Experiment gives Ni3Al (Pm-3m) a saturation moment per atom of 0.0575 μB (L12). At the revPBE level, γ′-Ni3Al (Pm-3m) shows a net magnetic moment μ of 0.12 μ_B/atom.

At the DFT (r2SCAN) level, monoclinic K2S2O4ClF (Pm) shows a computed minimum vertical band gap of 2.081 eV.

At the DFT (r2SCAN) level, monoclinic Pt8GeSi7 (Pm) shows a Pt-site bond length averaged over the 10 nearest neighbours of 2.691 Å.

In the lab, ZrTiO4 (Pbcn) shows a formation enthalpy of -2024.1 kJ/mol (298 K). According to DFT (PBEsol), tetragonal ZrTiO4 (P-4m2) has an enthalpy of formation of -3.24 eV atom⁻¹.

At the DFT (PBE) level, cubic CaTiO3 (Pm-3m) (at 1.5 GPa) shows a lowest ω_opt(Γ) (< 0 if imaginary) of -141.4 cm^-1.

At the DFT (r2SCAN) level, La2ScRuO6 (P4/mmm) (at 6 GPa) (remark: doubtful) shows a maximum spin magnetic moment on a single atom of 0.780 μ_B.

At the PW91 level, PbCd5Se6 (P3m1) (remark: doubtful: it includes the strain energy of another functional's geometry) shows an enthalpy of formation of -0.58 eV atom⁻¹.

When NaF (Fm-3m) at ambient pressure is measured, the melting point is 1265 K. At the DFT (r2SCAN) level, rock-salt NaF (Fm-3m) (at 2 GPa) shows a melting point of 1515 K.